NbAu3 [P63/mmc]; BLYP; calculated band gap 0.0 eV
trigonal Zn2NaRbSb2 [P-3m1, trigonal]; evGW0@PBEsol; calculated band gap 1.2 eV
zircon-type VYO4; TASK; calculated band gap 3.8 eV [experimental value: band gap 3.5 eV (host of activated phosphor)]
trigonal Ga2AlLi3O6 [P-31m, trigonal]; PBEsol; calculated band gap 4.5 eV
tetragonal AlScN2 [P4/mmm, tetragonal], 8 GPa; DD-PBE0; calculated band gap 1.3 eV
2H-WSe2, +3% axial strain in the [11-20] direction; r2SCAN+rVV10; calculated band gap 1.1 eV [experimental value: unstrained WSe2 (2H, P63/mmc): band gap 1.2 eV (bulk, indirect)]
tetragonal Na2KCsTe2 [P4mm, tetragonal], +2.4% biaxial strain parallel to (110); DD-RSH-CAM; calculated band gap 3.4 eV
MgInAlO4 [R3m]; r2SCAN+rVV10; calculated band gap 3.3 eV
LiBiTi2O6 [P4mm]; PBEsol; calculated band gap 2.4 eV
chalcopyrite LiInTe2 [I-42d], +1.6% biaxial strain in the (110) plane; HSE06; calculated band gap 2.2 eV [experimental value: unstrained LiInTe2 (chalcopyrite, I-42d): band gap 1.46 eV]
orthorhombic LaSe2 [Immm, orthorhombic], +1.5% biaxial strain parallel to (010); BLYP; calculated band gap 1.1 eV [experimental value: LaSe2 (P21/c): band gap 1.06 eV (film, optical transmission)]
orthorhombic Ag2Na4Br5Cl [Cmmm, orthorhombic]; HSE06; calculated band gap 3.3 eV